BaZrSn2O6 [No. 99] / r2SCANh / calculated smallest direct gap 4.167 eV
Rb2SiH5F [I4mm] / AM05 / bulk modulus B0 17 GPa
Bi2Te3 [No. 164], ε_biax = -2% in the (0001) plane / HSE06+D3 / volume 34.7 Å3/atom [experiment: unstrained Bi2Te3 (R-3m): volume 33.87 Å³/atom (diffraction)]
AuScTe2 [No. 122] / DFT (r2SCAN) / E_f -0.71 eV/atom